Calculated properties

Formula	Symmetry	Case	Method	Remark	Result	lab value
Pb4Hg2SeTe5	Cm	-	PBEsol	-	formation energy from the elements -0.19 eV per atom	-
Mn5Pt	Pmmm	-	TPSS	doubtful: it includes the strain energy of another functional's geometry	formation energy from the elements 0.04 eV per atom	-
Rb2Cu6SnGe	R3m	-	revTPSS	-	DOS within ~0.2 eV of E_F 0.289 states/eV per atom	-
La3Au2	R-3c	-	r2SCAN	-	V/N 30.0 Å^3/atom	-
C34H28N4	C2/m	P = 1.5 GPa	r2SCAN+D3(BJ)	-	largest N–ligand distance in the first coordination shell 1.154 angstrom	-
SrLi2Pt	Cmcm	-	PBEsol	without LO-TO splitting	highest Γ-point phonon frequency 381 cm^-1	-
MnFe3PdNi3	Imm2	-	r2SCAN	-	magnetic moment 1.83 μ_B/atom	-
InMn2Rh3	P4/mmm	+0.8% uniaxial strain along [001]	PBEsol+DMFT	-	calculated band-gap energy 0.00 eV	-
U3Si2C2	I4/mmm	-	optB88-vdW	-	magnetic moment 0.57 μ_B/atom	-
IrCu5	R32	biaxially strained by -2.25% in the (10-10) plane	r2SCAN	-	c 12.38 angstrom; crystallographic density D_x 11.89 g cm⁻³; average distance from each atom to its closest neighbor 2.527 angstrom; distance from iridium to the closest atom in its first coordination shell 2.541 angstrom; largest Ir–ligand distance in the first coordination shell 2.622 angstrom; lattice strain Δd/d_0 of the (10-10) planes 2.886 %	-
Lu2CS	R-3m	-	HSE06	doubtful	calculated band-gap energy 0.32 eV	-
Cr3Ru7	C2/m	-	PBEsol	-	calculated band-gap energy 0.00 eV	-
Mg2MnCdSeTe3	Pm	on the lattice of Mg2CdHgSeTe3	HSE06	-	directionally averaged hole effective mass (harmonic mean) 0.422 m0; highest spin moment of any atom 4.525 Bohr magnetons	-
ZrNbTi2V2Ru2	P-4m2	-	MS-PBEl	-	DOS within ~0.4 eV of E_F 0.816 states/eV per atom; highest spin moment of any atom 1.827 Bohr magnetons	-
AgSbSe	Pnma	under uniaxial strain of -0.8% in the [001] direction	r2SCAN	-	calculated direct gap E_g,dir 0.157 eV	-
Mo5Cu2	C2/m	-	HSE06	doubtful: it includes the strain energy of another functional's geometry	formation energy from the elements 0.39 eV per atom	-
NaHoO2	R-3m	-	SevenNet-0 (machine-learned potential)	-	formation energy from the elements -2.85 eV per atom	-
PuGe3	Pm-3m	-	LDA	not the ground state	formation energy from the elements -0.49 eV per atom	-
Ti2MoGa2	P4/mbm	-	r2SCAN	-	unit-cell edge length a 6.771 angstrom; c 3.418 angstrom; crystallographic density D_x 7.017 g cm⁻³; average distance from each atom to its closest neighbor 2.522 angstrom	-
TiV5	Cmmm	-	PBEsol	-	unit-cell edge length a 4.309 angstrom; lattice constant b 12.56 angstrom; c 2.995 angstrom; crystallographic density D_x 6.199 g cm⁻³; average distance from each atom to its closest neighbor 2.518 angstrom	-
YIn3Ge4O14	R-3m	-	r2SCAN	-	m_e* 0.25 m0	-
CaNiF5	Immm	-	r2SCAN	-	magnetic moment 0.00 μ_B/atom	-
C54 RuAl2	-	under uniaxial strain of +3.6% in the [010] direction	HSE06	-	unit-cell edge length a 4.667 angstrom; lattice constant b 8.253 angstrom; c 8.695 angstrom; crystallographic density D_x 6.151 g cm⁻³; average distance from each atom to its closest neighbor 2.552 angstrom; distance from ruthenium to the closest atom in its first coordination shell 2.552 angstrom	RuAl2 (orthorhombic TiSi2 type, Fddd): a = 8.011, b = 4.716, c = 8.788 Å (ceramic, powder XRD, on the paper's own axes); unstrained RuAl2 (Fddd): density 6.206 g/cm³ (X-ray)
TiRhP	Pnma	-	r2SCAN	-	V/N 13.7 Å^3/atom	-